First-principles data

1. GaIn2AsSb2 (Imm2): PET-OMat-S (machine-learned potential) G_VRH 22.64 GPa, Young's modulus (Voigt–Reuss–Hill average) 57.62 GPa
2. B4SbP3 (P-43m), +2% biaxial strain in the (110) plane: GGA-PBE effective mass of electrons 0.33 m_e
3. LaKO2 (R-3m): GW (G0W0 from PBE) calculated smallest direct gap 5.266 eV
4. BAl3Sb4 (Pmm2), pressurized to 3 GPa: GGA-PBEsol lattice parameter along the a axis 3.682 angstrom, b-axis lattice constant 5.319 angstrom, cell parameter along the c axis 9.504 angstrom, crystallographic density D_x 5.164 g cm⁻³, avg. NN distance r_NN 2.518 angstrom, d_min(Sb–first shell) 2.266 angstrom
5. VNbTaN3 (P3m1): PET-OMat-S (machine-learned potential) atomic volume 10.3 A^3/atom
6. Mo2TaNb (Fm-3m): PET-MAD-S 1.6 (machine-learned potential) atomic volume 16.8 A^3/atom
7. tungsten(VI) oxide (P4/nmm): PW91 atomic volume 14.2 A^3/atom; vs observed: volume = 13.83 Å³/atom (diffraction)
8. Sc2YN3 (I4/mmm): r2SCAN meta-GGA calculated smallest direct gap 0.646 eV